Calculated properties

Task: estimate the r2SCAN result for Ba5 O13 Ta2 W2 (#63).
Answer: maximum local magnetic moment 1.08 Bohr magnetons and saturation magnetic polarisation J_s 0.00 T

Task: estimate the r²SCAN+rVV10 result for Br2 Ca1 F8 (#124).
Answer: ΔH_f -1.86 eV atom⁻¹

Q: What does r²SCAN with independent particles and G0W0's gap, at long wavelengths give for Au1 Cs2 I1 (#225) (gap: G0W0, wavelength: 589, thickness: 500)?
A: The zero-frequency IPA refractive index n(0) is 1.89 and the Δn(ω→0) in the IPA is 0.000.

Q: What does r2SCAN give for the (01-18) surface of Ba6Ni3ScHfOsO18 (R3m) (remark: may be polar)?
A: The γ_surf is 1.38 J/m^2.

Q: What does r²SCAN+rVV10 give for As4 Mg1 Ni5 (#139)?
A: The ΔH_f is -0.18 eV atom⁻¹.

Task: estimate the r²SCAN+rVV10 result for Rh2 Ru1 Te6 (#12).
Answer: density ρ 8.39 g/cm^3, decomposition energy (negative if stable) 21 meV per atom, cohesive energy 4.14 eV atom⁻¹ and DOS at the Fermi level 0.23 per eV per atom

Task: estimate the PET-MAD, harmonic, on a structure that the potential relaxed and DFT didn't result for NiAu2As2 (P2/m).
Answer: MLIP-predicted lowest ω_opt(Γ) (< 0 if imaginary) 7 cm-1, ML-potential frequency of the top Gamma-point phonon excluding the LO shift 299 cm-1, lowest cell-doubling zone-boundary phonon frequency (MLIP, imaginary modes shown as negative) 3 cm-1, wavenumber of the largest imaginary mode from a machine-learned force field (written as negative, 0 if absent) 0 cm-1, highest phonon wavenumber calculated with a machine-learning force field 299 cm-1 and mean phonon frequency ⟨ω⟩ (MLIP) 151 cm-1

Q: What does r2SCAN give for Mg1 O3 Ta1 (#119)?
A: The theoretical band gap is 0.00 eV.

Q: What does derived from r²SCAN and from the RPA on formation and cohesion (on r²SCAN's orbitals) give for tantalum arsenide (#109)?
A: The unsigned error in the DFT E_form relative to RPA is 0.00 eV atom⁻¹.

Task: estimate the r2SCAN result for yttrium orthovanadate (#125).
Answer: G 64 GPa and Young's modulus (Y) 168 GPa
Experiment gives YVO4 (I41/amd) a Young's modulus of 133 GPa.

Task: estimate the r²SCAN+rVV10 result for La2Ni2Te5 (C2).
Answer: average volume per atom 26.5 A^3/atom

Q: What does r2SCAN give for Ta3 Te1 (#12)?
A: The ΔH_f is -0.14 eV atom⁻¹.

Task: estimate the r2SCAN result for Co4 Si1 Y1 (#65).
Answer: ΔH_f -0.28 eV atom⁻¹

Q: What does r²SCAN+rVV10 give for As1 Bi3 Cr1 (#12)?
A: The ΔH_f is -0.09 eV atom⁻¹.

Q: What does r²SCAN+U+rVV10 give for Fe1 I3 Tl1 (#62)?
A: The ΔH_f is -0.56 eV atom⁻¹.

Task: estimate the PBEsol+DMFT at 600 K with a fixed double counting, paramagnetic result for As1 Cr1 Ti1 (#62) (double counting: fixed, bands: pbesol, kelvin: 600).
Answer: gap in the paramagnetic DMFT spectral function 0.0 eV, DFT+DMFT mass enhancement factor 2.60, DMFT electronic specific heat coefficient per formula unit 22.9 mJ/(mol K²), largest dynamically screened local magnetic moment along a single axis in the paramagnetic phase (DMFT) 1.50 Bohr magnetons and maximum root-mean-square z component of the instantaneous local moment in DMFT 2.49 Bohr magnetons

Task: estimate the r2SCAN result for Ag3 Hf1 O5 Rh1 (#12).
Answer: density ρ 7.73 g/cm^3, decomposition energy (negative if stable) 66 meV per atom and cohesive energy 4.87 eV atom⁻¹

Task: estimate the r2SCAN result for O7 Ta2 Tc1 (#119).
Answer: G 66 GPa and Young's modulus (Y) 180 GPa

Q: What does r2SCAN give for Ni1 Pd6 Sb1(100) (#129)?
A: The workfunction is 4.76 eV.

Q: What does r²SCAN+rVV10 give for Bi1 F1 Sb1 (#12)?
A: The net magnetization is 0.00 Bohr magnetons per atom.

Q: What does r2SCAN give for CaCuNiTe3 (P3m1) (remark: the magnetic order is undecided)?
A: The net magnetization is 0.00 Bohr magnetons per atom.

Task: estimate the r²SCAN+rVV10 result for Cd1 Ce1 H7 Sc1 (#2).
Answer: average volume per atom 10.4 A^3/atom

Q: What does r2SCAN give for Au1 Ba5 Hf2 O18 Sc1 Sr1 Ti2 (#156)?
A: The average volume per atom is 14.1 A^3/atom.

Task: estimate the derived from the RPA on formation and cohesion (on r²SCAN's orbitals) result for YAlO3 (Pnma).
Answer: ΔE_f per O atom (RPA) -6.19 eV

Task: estimate the PBEsol+DMFT at 600 K with a fixed double counting result for C2 Mn1 Nb2 (#164) (double counting: fixed, bands: pbesol, kelvin: 600).
Answer: DMFT magnetic-ion character of the band-edge states (lesser of the two edge values, 0 if there is no gap or a broad band defines it) 0.00 %

Task: estimate the r2SCAN result for B2 Mg1 O6 Zr1 (#15).
Answer: G 95 GPa and Young's modulus (Y) 242 GPa

Task: estimate the LAK result for orthorhombic barium disilicide.
Answer: net magnetization 0.00 Bohr magnetons per atom

Task: estimate the r²SCAN+U result for Co1 O6 Pd1 Zr1 (#14).
Answer: ΔH_f -1.68 eV atom⁻¹

Task: estimate the r²SCAN0 result for beryllium fluoride (#230).
Answer: average volume per atom 11.5 A^3/atom
Measurements on BeF2 (P6222) find a volume of 12.43 Å³/atom (diffraction).

Task: estimate the r2SCAN result for Al1 B4 Y1(041) (#55).
Answer: workfunction 3.91 eV

Task: estimate the r²SCAN+U result for Cu2 F1 O2 Rh1 (#2) (remark: the magnetic order is undecided).
Answer: maximum local magnetic moment 0.72 Bohr magnetons, saturation magnetic polarisation J_s 0.04 T, unsigned degree of spin polarisation at E_F 69 % and energy of the lowest non-ferromagnetic order relative to the ferromagnetic state -1 meV per magnetic atom

Task: estimate the r2SCAN result for Cu2 O2 Zn1 (#72).
Answer: average volume per atom 14.3 A^3/atom